DFT results

We ran r2SCANh on LiFeF4 [Cmmm] (+0.8% uniaxial strain along [100]) and found that its net magnetic moment μ is 0.0 μ_B/atom.
When ThCr2Si2-type LaCo2P2 [I4/mmm] (at 6 GPa) is calculated with r2SCAN+SOC, the net magnetic moment μ is 0.3 μ_B/atom. Measurements on LaCo2P2 (I4/mmm) find a net moment of 0.184 μB/atom (at 2 K, from Arrott plots of the magnetisation, on a single crystal).
When Al$_{3}$GaInP$_{5}$ [Imm2] (biaxial ε$_{∥}$ = +0.5%, (001) plane) is calculated with MACE-MPA-0+D3(BJ) (machine-learned potential), the E$_{strained}$ − E$_{unstrained}$ is 0.346 meV per atom and the half-trace of the in-plane stress tensor (compression negative) is 0.522 GPa.
When Ag$_{2}$CuBa$_{3}$O$_{6}$ [C2/m] is calculated with r²SCAN, the mean bond length at the Cu site for 4-fold coordination is 1.916 Å and the mean bond length at the Ag site for 4-fold coordination is 2.180 Å.
When Zn$_{2}$Au$_{2}$MgSr [P$\bar{3}$m1] is calculated with r²SCAN, the ΔE$_{f}$ is -0.6 eV per atom.
When As$_{4}$Te$_{4}$SeS [P2/m] is calculated with rVV10, the average electron effective mass is 0.08 m0.
When Al$_{3}$BP$_{4}$ [Cm] is calculated with GGA-PBEsol, the longitudinal acoustic velocity (polycrystalline average) is 8.240 km s⁻¹, the transverse sound velocity v$_{t}$ of the polycrystalline aggregate is 4.684 km s⁻¹ and the θ$_{D}$^el is 591.2 K.
We ran vdW-DF-cx on TlMgZnBO3Br2 [R3] and found that its ΔE$_{f}$ is -1.9 eV per atom.